trigonal Al<sub>6</sub>As<sub>5</sub>N in P31m, #157 was studied in PET-OMat-S+D3(BJ) (machine-learned potential), where its lattice thermal conductivity at 300 K, averaged over x, y and z equals 27.52 W/m-K, its lattice thermal conductivity κ<sub>⊥</sub> (normal to c) at 300 K equals 27.37 W/m-K, its κ<sub>ph</sub> ∥ c at 300 K equals 27.82 W/m-K and its orientation-averaged phonon thermal conductivity at 300 K for isotopically pure material equals 27.52 W/m-K.
Within DFT-PBEsol, NaC in P-62m is found to have a static dielectric constant κ of 9.0.
Within HISS, monoclinic Sc<sub>4</sub>TiVNi<sub>6</sub> in C2/m, #12 is found to have a cell volume per atom of 14.8 Å^3/atom.
Experimentally, unstrained Sr3V2O8 (R-3m) has a band gap of 3.75 eV (powder, UV-vis diffuse reflectance). palmierite-type Sr<sub>3</sub>V<sub>2</sub>O<sub>8</sub> (-3.6% biaxial strain in the (0001) plane, other dimensions held) was studied in DD-RSH-CAM, where its calculated VBM–CBM gap equals 7.18 eV.